crystal & space group & functional & remark & result & experiment \\
\hline
CaIrNiP2 & I-4m2 & PBEsol & - & Drude plasma energy (mean over directions) 3.359 eV; Drude plasma energy (in the basal plane) 2.868 eV; Drude plasma energy (along c) 4.170 eV; resistivity times mean free path, ρλ (mean over directions) 16.70 10⁻¹⁶ Ω m²; resistivity times mean free path, ρλ (in the basal plane) 22.19 10⁻¹⁶ Ω m²; resistivity times mean free path, ρλ (along c) 11.17 10⁻¹⁶ Ω m² & - \\
Ir$_2$PtCuAl$_2$ & C2, no. 5 & HSE06 & - & formation energy -0.60 eV per atom & - \\
RbTlS$_5$ & Cm, no. 8 & MACE-MPA-0 (machine-learned potential) & doubtful: it relaxed to a cell whose proportions differ from the given one's by over 8% & volume 32.9 Å³ per atom & - \\
Te & Fmmm & vdW-DF-cx & - & volume 30.0 Å³ per atom & Te (P3121): volume 34.00 Å³/atom (diffraction) \\